Crystal & Symmetry & measured & Functional & Remark & net magnetization [μB/atom] \\
\hline
pyrochlore V2Lu2O7 & Fd-3m, no. 227 & net moment = 0.176 μB/atom (at 5 K, by magnetisation measurements, on a polycrystal) & r²SCAN+U & - & 0.18 \\
IrOs4ReSc2B2 & P4/mbm, no. 127 & - & r²SCAN & - & 0.00 \\
Cr2Mo2N3 & P63/mmc & - & r²SCAN & - & 0.00 \\
V3Al5Be4O16 & Pmn2_1, no. 31 & - & r²SCAN+U & the magnetic order is undecided & 0.07 \\
Ba2Ti2Te5 & P21/m & - & r²SCAN & the magnetic order is undecided & 0.22 \\
RuGe & Pm-3m, no. 221 & - & r²SCAN & - & 0.00 \\
ZrNi2O4 & P1, no. 1 & - & r²SCAN+U & - & 0.05 \\
CuBaO2 & C2, no. 5 & - & HSE06+D3 & - & 0.00 \\
MgNi2Bi & P3 & - & r²SCAN+rVV10 & the magnetic order is undecided & 0.15 \\
Ca2Si3S & P-3m1, no. 164 & - & r²SCAN & - & 0.00 \\
YLaSiS5 & Pmc2_1, no. 26 & - & r²SCAN+rVV10 & - & 0.00 \\
CrAs & P4/nmm & CrAs (zincblende, F-43m): saturation moment per atom = 1.5 μB (film, 300 K, epitaxial on GaAs(001), field in plane, SQUID magnetometry) & r²SCAN+rVV10 & the magnetic order is undecided & 0.00 \\
Ga2TiS5 & Cm & - & r²SCAN+rVV10 & - & 0.00 \\
Na2BaSnTe4 & I-42m & - & r²SCAN+rVV10 & - & 0.00 \\
Ni7O8 & C2/m, no. 12 & - & r²SCAN+U & - & 0.00 \\
AlBe2CN & P3m1, no. 156 & - & r²SCAN & - & 0.00 \\